Computed values

Q: What does DFT-PBEsol give for Ge1 O6 Sr2 V1 (P-3m1, no. 164)?
A: The maximum spin magnetic moment on a single atom is 0.761 μ_B.

Q: What does DFT-r2SCAN give for Fe1 Ga2 La1 O6 (I-42m, no. 121)?
A: The maximum spin magnetic moment on a single atom is 4.038 μ_B.

Q: What does DFT-r2SCAN give for Cs1 Cu1 F6 Mn1 (C2/c, no. 15)?
A: The maximum spin magnetic moment on a single atom is 3.710 μ_B.

Task: estimate the rev-vdW-DF2 result for Br6 Ni1 Sn1 (R3, no. 146).
Answer: maximum spin magnetic moment on a single atom 1.333 μ_B

Q: What does DFT-r2SCAN give for Co1 O6 Pb2 W1 (C2/m, no. 12)?
A: The maximum spin magnetic moment on a single atom is 2.690 μ_B.

Q: What does PBE+U give for RbFeInF6 (Imma)?
A: The maximum spin magnetic moment on a single atom is 3.780 μ_B.

Q: What does PBE+D3(BJ) give for ordered TiCl1.5I1.5 (Amm2, no. 38) (-1% uniaxial strain along [100])?
A: The maximum spin magnetic moment on a single atom is 0.138 μ_B, the ΔE vs. the undeformed cell is 0.623 meV/atom and the uniaxial stress (tension positive) is -0.617 GPa.

Task: estimate the WC result for Cl3 Cs1 Mn1 (R-3m, no. 166) (remark: not the ground state).
Answer: maximum spin magnetic moment on a single atom 4.321 μ_B

Task: estimate the mBJ result for Cu2 Fe1 Ge1 S4 (Fmm2, no. 42).
Answer: maximum spin magnetic moment on a single atom 3.338 μ_B
In the lab, Cu2 Fe1 Ge1 S4 (I-42m) shows an ordered moment of 3.5 μB (for Fe, give or take 0.3, at 4.2 K, by neutron diffraction, on a powder).

Task: estimate the PBE+U result for Cd1 Fe4 Ni1 O8 (R3m, no. 160).
Answer: maximum spin magnetic moment on a single atom 4.280 μ_B

Q: What does PBE+U give for a nanosheet of Ni1 O1 (+2.4% uniaxial strain in its plane, at right angles to a shortest lattice vector)?
A: The maximum spin magnetic moment on a single atom is 1.789 μ_B.

Q: What does DFT-PBE give for HfTi2VO8 (Cm) (-3% biaxial strain in the (001) plane)?
A: The maximum spin magnetic moment on a single atom is 0.908 μ_B and the average of the two in-plane principal stresses (tension taken as positive) is -9.156 GPa.

Task: estimate the DFT-HSE06 result for As2 O2 V1 Y2 (P-6m2, no. 187) (at 2.5 GPa).
Answer: maximum spin magnetic moment on a single atom 1.902 μ_B

Q: What does DFT-PBEsol give for Bi2 Co1 O6 Sn1 (R3, no. 146)?
A: The maximum spin magnetic moment on a single atom is 2.523 μ_B.

Task: estimate the PBE+D2 result for MnNiCl2I2 (Cm).
Answer: maximum spin magnetic moment on a single atom 4.270 μ_B

Q: What does DFT-r2SCAN give for F7 Li3 Ni3 O1 (R3m, no. 160)?
A: The maximum spin magnetic moment on a single atom is 1.710 μ_B.